DFT results

compound, space group, case, method, remark, volume per atom [Å3/atom], measured
WNbO5, I4mm, -, DFT-LDA, -, 18.0, -
Li4AgCl5, R-3m, +1% uniaxial strain along [11-20], DFT-LDA, -, 16.5, -
Ga2PbO4, Cc, "(001) biaxial strain, ε = +0.75%", GGA-PBE, -, 16.0, unstrained Ga2PbO4 (P1): volume = 15.07 Å³/atom (diffraction)
SnGeSi, P3m1, "ε_[11-20] = -1%, uniaxial", PBE+D3(BJ), -, 25.9, -
CuPt-ordered Ga2AsSb, -, -, GGA-PBEsol, -, 25.6, -
cubic niobium nitride, -, -, GGA-PBE, -, 10.8, volume = 10.52 Å³/atom (diffraction)
tetragonal tin monoxide, -, "(001) biaxial strain, ε = -2%", r²SCAN+D3(BJ), -, 16.7, unstrained SnO (P4/nmm): volume = 17.46 Å³/atom (diffraction)
TaNb2TiSi4, Pmm2, "ε_[100] = -2%, uniaxial", GGA-PBEsol, -, 15.3, -
perovskite potassium nickel trifluoride, Pm-3m, "(001) biaxial strain, ε = +1.6%", CHGNet 0.3.0+D3(BJ) (machine-learned potential), -, 13.4, -
IrSrBa2O6, Fm-3m, "ε_[001] = -2%, uniaxial", GGA-PBEsol, not the ground state, 15.3, "unstrained IrSrBa2O6 (R-3m): volume = 15.63 Å³/atom (298 K, diffraction)"
TiLa4CAs4, P-6m2, under an applied pressure of 4 GPa, PET-OMat-S (machine-learned potential), -, 30.1, -
AlGa2InSe6, R3, "ε_[0001] = -1%, uniaxial", optB88-vdW, -, 23.5, -
nickeline (nickel arsenide), P63/mmc, -, r²SCAN+rVV10, -, 14.0, volume = 14.07 Å³/atom (diffraction)
Hf3Zr2Se10, P-3m1, +0.5% biaxial strain in the (0001) plane, PBE+D3(BJ), -, 24.5, -
TaNb3Si3Ge, Pm, -, vdW-DF-cx, -, 16.3, -
K2Sn2H5Br, P4/mmm, at 1 GPa, MACE-MPA-0 (machine-learned potential), -, 20.6, -
Al2NP, P3m1, -, optB86b-vdW, -, 15.1, -
PbAg2GeSe4, I-4, "ε_[110] = -1%, uniaxial", MACE-MPA-0 (machine-learned potential), -, 29.8, -
hexagonal lanthanum oxide, P-3m1, -, GGA-PBE, -, 16.8, La2O3 (Ia-3): volume = 18.62 Å³/atom (diffraction)
PtK2C2, P-3m1, -, r2SCAN meta-GGA, -, 23.7, -
SnGe3Te4, Cm, -, PET-OMAD-S (machine-learned potential), -, 27.3, -
Si4GeSn3, Cmm2, -0.8% biaxial strain in the (001) plane, r2SCAN meta-GGA, -, 25.2, -
NiCo2Fe, P4/mmm, -, GGA-PBEsol, -, 10.6, -
NbVO4, Cmmm, "(001) biaxial strain, ε = -0.5%", GGA-PBE, -, 11.1, -